Computed values

rhombohedral GeSb2STe3 (space group R3m, no. 160) / LDA / volume: 27 Å³ per atom
monoclinic Bi2In2As3Br3 (space group Cm, no. 8) / PBE+D3(BJ) / volume: 29 Å³ per atom
orthorhombic W3GeSi5 (space group Fmm2, no. 42) / PET-OMAD-S (machine-learned potential) / volume: 14 Å³ per atom
zinc-blende CdSe / GGA-PBEsol / volume: 28 Å³ per atom; vs observed: CdSe (P63mc): volume = 28.05 Å³/atom (diffraction)
monoclinic Pb6Te2SeS3 (space group C2/m, no. 12) / GGA-PBEsol / volume: 29 Å³ per atom
hexagonal ZrGe (space group P6_3/mmc, no. 194) / GGA-PBE / volume: 22 Å³ per atom
tetragonal rutile SnO2 / MACE-MPA-0+D3(BJ) (machine-learned potential) / volume: 12 Å³ per atom; vs observed: volume = 11.97 Å³/atom (diffraction)
tetragonal LaNi2P2 (space group I4/mmm, no. 139) / SevenNet-l3i5 (machine-learned potential) / volume: 15 Å³ per atom; vs observed: volume = 15.47 Å³/atom (diffraction)
L12 AlFe3 / GGA-PBEsol / volume: 12 Å³ per atom
HgCd2SeTe2 (space group I-4m2) / Stillinger-Weber (force field) / volume: 32 Å³ per atom
alpha-quartz SiO2 (space group P3121) / PET-OMAD-S (machine-learned potential) / volume: 13 Å³ per atom; vs observed: volume = 12.56 Å³/atom (diffraction)
E-phase TiNiSi / LDA / volume: 12 Å³ per atom; vs observed: volume = 13.19 Å³/atom (diffraction)
cubic MgLaAuAl (space group F-43m, no. 216) / revPBE / volume: 24 Å³ per atom
CoTc3 (space group Pm-3m) / GGA-PBE / volume: 13 Å³ per atom
tetragonal Sc2Hf2CuAg3 (space group I4mm, no. 107) / rev-vdW-DF2 / volume: 19 Å³ per atom
rhombohedral TaMo2N3 (space group R32, no. 155) / MACE-MPA-0 (machine-learned potential) / volume: 10 Å³ per atom